Formula & Space group & Case & Method & Remark & Result & measured \\
\hline
trigonal Ga1 Ge2 Sb1 Te5 & #156 & - & optB86b-vdW & doubtful: it includes the strain energy of another functional's geometry & ΔEf -0.12 eV/atom & - \\
orthorhombic Fe1 Ru1 & #65 & at p = 16 GPa & DFT-PBE & - & average volume per atom 12.4 A^3/atom & - \\
tetragonal Cl3 P1 Y2 & #123 & -0.75% equibiaxial strain in (100) & DFT-PBEsol & doubtful & DOS near EF (about ±0.2 eV) 0.234 states/eV per atom & - \\
trigonal Hf1 N4 W1 Zr2 & #156 & at p = 4.5 GPa & PET-OMAD-S (machine-learned potential) & - & average volume per atom 11.0 A^3/atom & - \\
YbMg2Bi2 & P-3m1 & +1.2% biaxial strain in the (0001) plane & r²SCAN+rVV10 & 4f levels left out & calculated band-gap energy 0.75 eV & unstrained YbMg2Bi2 (P-3m1): band gap = 0.3 eV (powder, thermal gap from Arrhenius fit of intrinsic resistivity) \\
monoclinic Ni1 Pt1 Ru2 & #12 & - & DFT-PBE & - & Ru-site bond length averaged over the 12 nearest neighbours 2.679 Å & - \\
w-BN & #186 & - & SevenNet-l3i5+D3(BJ) (machine-learned potential) & - & average volume per atom 5.9 A^3/atom & BN (F-43m): volume = 5.91 Å³/atom (diffraction) \\
orthorhombic ordered In0.5Ga0.5P0.5Sb0.5 & #25 & - & DFT-PBE & - & lattice parameter a 4.255 Å; unit-cell edge length b 4.320 Å; unit-cell parameter c 6.118 Å; calculated density 4.980 g cm⁻³; average nearest-neighbour interatomic distance 2.559 Å; shortest center-to-vertex distance in the Sb coordination polyhedron 2.658 Å & - \\
HfV2C3 & C2/m & on the lattice of HfTa2C3 & DFT-PBEsol & - & DOS near EF (about ±0.4 eV) 0.573 states/eV per atom & - \\
YNbN2S & P-6m2 & +1% uniaxial strain along [0001] & DFT-PBEsol & - & frequency of the lowest Γ-point optical mode (negative values denote imaginary frequencies) 71.06 cm^-1 & - \\
orthorhombic C1 Ge3 Si3 Sn1 & #25 & -3.6% equibiaxial strain in (001) & LDA (VWN) & - & DOS near EF (about ±0.2 eV) 0.165 states/eV per atom & - \\
trigonal ordered In0.5Al0.5N & #156 & [0001] axis strained by -4.5%, remaining dimensions unchanged & PBE0@PBE & - & calculated band-gap energy 3.08 eV & In0.5Al0.5N (alloy, wurtzite, P63mc): optical gap = 2.56 eV (film, sputtered on sapphire, degenerate n-type 10^20-10^21 cm-3, Burstein-Moss shifted) \\
Mo1 Se4 Zr1 & - & freestanding sheet, in-plane uniaxial ε = +2%, ⊥ shortest lattice translation, other dimensions kept constant & PET-OMAD-S (machine-learned potential) & - & E(ε) − E(0) 2.897 meV/atom; in-plane uniaxial stress (+ tensile, − compressive) 1.339 N/m & - \\
trigonal ordered W0.5Mo0.5N & #164 & +1.5% axial strain in the [0001] direction & DFT-PBE & - & average volume per atom 10.2 A^3/atom & - \\
tetragonal I6 K1 Na2 Sb1 & #83 & - & DFT-PBE & - & lattice parameter a 8.732 Å; unit-cell parameter c 6.216 Å; calculated density 3.392 g cm⁻³; average nearest-neighbour interatomic distance 3.173 Å & - \\
monoclinic O6 Sn1 Ti2 & #5 & +2% equibiaxial strain in (001) & PBE0 & - & calculated smallest valence-to-conduction band gap at the same k-point 6.061 eV & - \\
TaSiC2 & P3m1 & +0.5% biaxial strain in the (0001) plane & DFT-PBE & - & E(ε) − E(0) 0.579 meV/atom; mean in-plane stress (negative in compression) 1.985 GPa & - \\
Ni2HgSi & P4/mmm & - & DFT-PBE & - & lattice parameter a 2.853 Å; unit-cell parameter c 6.672 Å; calculated density 10.58 g cm⁻³; average nearest-neighbour interatomic distance 2.501 Å; shortest center-to-vertex distance in the Ni coordination polyhedron 2.384 Å; d_max from Ni to its first coordination shell 2.887 Å & - \\
IrOS & P3m1 & - & DFT (r2SCAN) & - & DOS near EF (about ±0.2 eV) 0.915 states/eV per atom; average Fermi velocity 2.202 10⁵ m/s & - \\
hexagonal C1 S1 Sn2 & #194 & - & rSCAN & doubtful: it includes the strain energy of another functional's geometry & ΔEf 0.53 eV/atom & - \\
monoclinic Al1 Ga2 P3 & #8 & - & HSE06@PBE & - & calculated smallest valence-to-conduction band gap at the same k-point 2.507 eV & - \\
hexagonal Fe4 Sb2 Zr3 & #189 & [11-20] axis strained by +4.5%, remaining dimensions unchanged & SCAN & doubtful: the average over energy may be far from the value at the Fermi level itself, and can even change the other way & DOS near EF (about ±0.2 eV) 0.775 states/eV per atom & - \\
trigonal C1 Ge7 & #156 & - & PET-MAD-S 1.6 (machine-learned potential) & - & incompressibility 77 GPa & - \\
trigonal ordered GaSb0.5As0.5 & #156 & P3m1-ordered, unlike-pair fraction 50% & DFT-PBEsol & - & average volume per atom 25.6 A^3/atom & - \\
trigonal ordered ReSe0.5Te1.5 & #156 & - & rev-vdW-DF2 & - & average volume per atom 24.4 A^3/atom & - \\
tetragonal O6 Pb2 Sc1 Ta1 & #123 & - & DFT-PBEsol & - & calculated density 9.197 g cm⁻³; average nearest-neighbour interatomic distance 2.137 Å; lattice parameter a 4.038 Å; unit-cell parameter c 8.155 Å; Ta-site bond length averaged over the 6 nearest neighbours 2.000 Å & - \\
monoclinic Ag3 Cu1 Ni2 Sn2 & #6 & - & DFT-PBEsol & - & shortest center-to-vertex distance in the Ni coordination polyhedron 2.527 Å; d_max from Ni to its first coordination shell 3.049 Å & - \\
cubic Au1 Rb1 & #221 & using the CsAu cell parameters & DFT (LDA) & - & incompressibility 13 GPa & - \\
monoclinic Ni1 Pd2 Pt1 Si4 & #6 & -0.8% equibiaxial strain in (001) & PET-OMat-S (machine-learned potential) & - & average volume per atom 14.3 A^3/atom & - \\
trigonal B3 N1 P2 & #156 & +0.75% axial strain in the [11-20] direction & DFT-PBEsol & - & electron effective mass 0.41 m_e & - \\
monoclinic ordered Si0.5Ge0.5 & #8 & -3% biaxial strain parallel to (010), zero out-of-plane strain & DFT-PBEsol & - & average nearest-neighbour interatomic distance 2.342 Å; shortest center-to-vertex distance in the Si coordination polyhedron 2.310 Å; d_max from Si to its first coordination shell 2.372 Å & - \\
ZrMoN2 & R-3m & at 10 GPa & DFT-PBE & - & average volume per atom 10.7 A^3/atom & - \\